DFT results

HfGeO4 (P-4m2), under 5 GPa pressure
functional: PBE
theoretical direct band gap: 1.102 eV

CdZnO2 (P3m1)
functional: PBEsol
D_calc: 6.253 g cm⁻³
mean NN distance: 2.040 Å
a-axis length: 3.371 Å
lattice parameter c: 11.32 Å
average O-site bond length (4 nearest neighbors): 2.090 Å

InGaAsBi (Pmm2)
functional: PBE
D_calc: 6.180 g cm⁻³
mean NN distance: 2.660 Å
a-axis length: 4.405 Å
unit cell dimension b: 4.477 Å
lattice parameter c: 6.382 Å
average Bi-site bond length (4 nearest neighbors): 2.830 Å

Ru-Co-Al compound RuCoAl2 (P4/mmm)
functional: PBEsol
a-axis length: 2.914 Å
lattice parameter c: 5.793 Å
D_calc: 7.225 g cm⁻³
mean NN distance: 2.505 Å

Ga2PAs (Pm)
functional: r2SCAN
remark: without LO-TO splitting
ω_max(Γ): 368 cm-1

CSi5 (P-6m2), +0.5% (0001) biaxial strain
functional: revTPSS
electronic density of states near the Fermi level (within about 0.4 eV): 0.127 states/eV per atom

Zr4CoAg (I422)
functional: MACE-MPA-0 (machine-learned potential)
volume: 20.0 Å3/atom

ZrS2, sheet, -1.5% biaxial strain in its plane
functional: r2SCAN
remark: without LO-TO splitting
ω_max(Γ): 360 cm-1

barium ruthenium niobium oxide Ba2RuNbO6 (P4/mmm), +3% (110) biaxial strain
functional: SevenNet-l3i5 (machine-learned potential)
energy relative to the unstrained structure: 18.81 meV/atom
mean in-plane stress (negative in compression): 6.938 GPa

sodium bismuth selenide Na3BiSe3 (P213), under 0.5 GPa pressure
functional: r2SCAN
theoretical direct band gap: 2.314 eV

Pb2ZrTiO6 (P4/mmm)
functional: PBE
remark: doubtful
CBM effective mass: 0.78 mₑ

lead zirconium niobium oxide Pb3ZrNb2O9 (P4mm)
functional: PBE
electronic density of states near the Fermi level (within about 0.4 eV): 0.293 states/eV per atom

Cd5S3Se2 (R3m), +0.75% uniaxial deformation along [0001]
functional: PBEsol
a-axis length: 4.186 Å
lattice parameter c: 51.82 Å
D_calc: 5.172 g cm⁻³
mean NN distance: 2.558 Å
minimum distance from S to its nearest neighbors: 2.528 Å
maximum first-shell S–neighbour separation r_max: 2.548 Å

HfTi4Se10 (P-3m1)
functional: PBE+D3(BJ)
volume: 21.2 Å3/atom

Bi2Te2Se (R-3m), -4.5% (0001) biaxial strain
functional: SevenNet-0+D3(BJ) (machine-learned potential)
volume: 30.5 Å3/atom

gallium aluminum phosphide Ga3AlP4 (P3m1), +1% uniaxial deformation along [0001]
functional: MACE-MPA-0 (machine-learned potential)
energy relative to the unstrained structure: 1.095 meV/atom
stress along the uniaxial loading direction (positive for tension): 1.663 GPa

Hg3S2Se (P3m1)
functional: PBEsol
remark: doubtful
formation energy from the elements: -0.18 eV atom⁻¹

yttrium scandium indium nitride YSc2In2N5 (R-3m), -1% (0001) biaxial strain
functional: MACE-MPA-0 (machine-learned potential)
volume: 12.6 Å3/atom

zirconium titanium sulfide ZrTiS4 (P-3m1)
functional: optB88-vdW
remark: without LO-TO splitting
ω_max(Γ): 359 cm-1

calcium vanadium oxide CaV4O9 (P4/n)
functional: PBE+U
maximum spin magnetic moment on a single atom: 1.070 μB

TaVH (Cm), -1% biaxial strain in the (001) plane
functional: PBEsol
volume: 11.0 Å3/atom

GeSiO4 (P21), under 3 GPa pressure
functional: PBEsol
hole eff. mass (directional harmonic avg.): 2.181 mₑ

aluminum hydride AlH3 (R-3c), under 4.5 GPa pressure
functional: HSE06@PBE
theoretical direct band gap: 4.122 eV
measured: AlH3 (R-3c) at ambient pressure: optical gap 3.72 eV (powder, UV-vis diffuse reflectance absorption edge)

Fe-Pt-Ni compound FePtNi4 (P3m1)
functional: r2SCAN
total magnetic moment per atom: 0.98 Bohr magnetons per atom